Computed values

When AlReV2 (space group P4_2/mmc) is calculated with PBEsol+DMFT, the calculated energy gap is 0.00 eV. When BiZnCs (space group P4/nmm) is calculated with PBEsol+D3(BJ), the calculated energy gap is 0.00 eV. We ran DFT (LDA) on Cr4AuGeC2 (space group P-6m2) and found that its calculated energy gap is 0.00 eV. We ran mBEEF on SnZnAu2S4 (space group P-42c) and found that its calculated energy gap is 0.00 eV. We ran GW (G0W0 from r2SCAN) on Al2GaB2P5 (space group R3m) and found that its calculated energy gap is 1.59 eV. Experiment gives InAs0.50Sb0.50 (alloy, zinc blende, F-43m) a band gap of 0.11 eV (film, 5 K, magneto-infrared transmission). We ran DFT-HSE06 on In2AsSb (space group Ima2) and found that its calculated energy gap is 0.00 eV. When Nb8AlCr3Mo4 (space group Pm-3m) is calculated with DFT (LDA), the calculated energy gap is 0.00 eV. When Mg2NCl (space group P-6m2) is calculated with rev-vdW-DF2, the calculated energy gap is 0.00 eV.